triclinic silver bismuth tungstate (P-1, #2)
functional: HSEsol
calculated minimum direct energy gap: 2.974 eV
hole effective mass (harmonic mean over directions): 1.617 mₑ
Voigt–Reuss–Hill shear modulus: 42.96 GPa
VRH-averaged elastic modulus E: 111.9 GPa
Hill-averaged Poisson ratio: 0.302
v_L (polycrystal): 4.235 km/s

NaHS (I4/m), +2.4% biaxial strain in the (001) plane
functional: PBEsol
calculated minimum direct energy gap: 2.798 eV

tetragonal ordered ZrSi0.5Ge0.5O4 (I-4m2, #119), +2% equibiaxial strain in (110)
functional: HSE06
calculated minimum direct energy gap: 6.536 eV

orthorhombic SiSSe (Ima2, #46), at p = 4 GPa
functional: HSE06+D3
calculated minimum direct energy gap: 3.356 eV

hexagonal chromium diphosphide (P6_3/mmc, #194)
functional: r²SCAN0
calculated minimum direct energy gap: 1.628 eV

orthorhombic IrSbS (Pca2_1, #29)
functional: DD-r²SCANH
calculated minimum direct energy gap: 2.229 eV

trigonal ZrHf2S2Se4 (P3m1, #156)
functional: MN15
calculated minimum direct energy gap: 3.087 eV

YBi3O4Se2 (Amm2), -0.5% biaxial strain in the (001) plane
functional: PBEsol
calculated minimum direct energy gap: 1.813 eV

monoclinic lead zirconium oxide (P2_1/m, #11), at p = 12 GPa
functional: TASK
calculated minimum direct energy gap: 4.079 eV

tetragonal BiSeO (I4/mmm, #139)
functional: N12-SX
calculated minimum direct energy gap: 1.417 eV

Al7P3As3Sb (R3m), on the lattice of Ga7P3As3Sb
functional: GW (G0W0 from r²SCAN)
calculated minimum direct energy gap: 1.836 eV

tetragonal ordered AgIn0.5Ga0.5Te2 (I-4, #82)
functional: r²SCANh
calculated minimum direct energy gap: 1.202 eV
lab value: AgIn0.5Ga0.5Te2 (alloy, I-42d): band gap 1.16 eV (film, 295 K, optical absorption edge)

BaSn2S3 (I4/mmm)
functional: HSE06
calculated minimum direct energy gap: 0.794 eV
median of the optical transition energies: 3.483 eV

rhombohedral ZnBeSe2 (R3m, #160), uniaxially strained by +2% along [0001]
functional: GLLB-SC
calculated minimum direct energy gap: 3.415 eV

tetragonal ordered In0.2Ga0.8P0.4As0.6 (I-4m2, #119)
functional: HLE16
calculated minimum direct energy gap: 1.011 eV

monoclinic TlLiK2I4 (P2/m, #10)
functional: sX-LDA
calculated minimum direct energy gap: 3.700 eV

rhombohedral ordered Cd0.5Zn0.5Se0.5Te0.5 (R3m, #160)
functional: HSE06
calculated minimum direct energy gap: 0.839 eV

monoclinic InSbS4 (P2/m, #10), uniaxially strained by -0.5% along [010]
functional: HSE06+D3
calculated minimum direct energy gap: 1.625 eV
ΔE vs. the undeformed cell: 0.239 meV per atom
tension-positive uniaxial stress: -0.584 GPa

tetragonal NbNa2RbO4 (I-42m, #121)
functional: r2SCAN
calculated minimum direct energy gap: 4.890 eV

Pb3SnTi2O9 (P4mm)
functional: HISS
calculated minimum direct energy gap: 4.154 eV
hole effective mass (harmonic mean over directions): 0.596 mₑ

tetragonal ordered AlP0.6As0.4 (I-4m2, #119)
functional: HSE06
calculated minimum direct energy gap: 2.325 eV

hexagonal LuSH (P-6m2, #187), same cell size and shape as YSH
functional: HSE06
calculated minimum direct energy gap: 3.101 eV

tetragonal CdNaKTe2 (I-4m2, #119)
functional: DD-r²SCANH+SOC
calculated minimum direct energy gap: 2.183 eV

orthorhombic ordered CaSe0.8Te0.2 (Immm, #71)
functional: HSE06
calculated minimum direct energy gap: 2.789 eV
hole effective mass (harmonic mean over directions): 0.426 mₑ
Voigt–Reuss–Hill shear modulus: 32.35 GPa
VRH-averaged elastic modulus E: 79.18 GPa
Hill-averaged Poisson ratio: 0.224
v_L (polycrystal): 4.832 km/s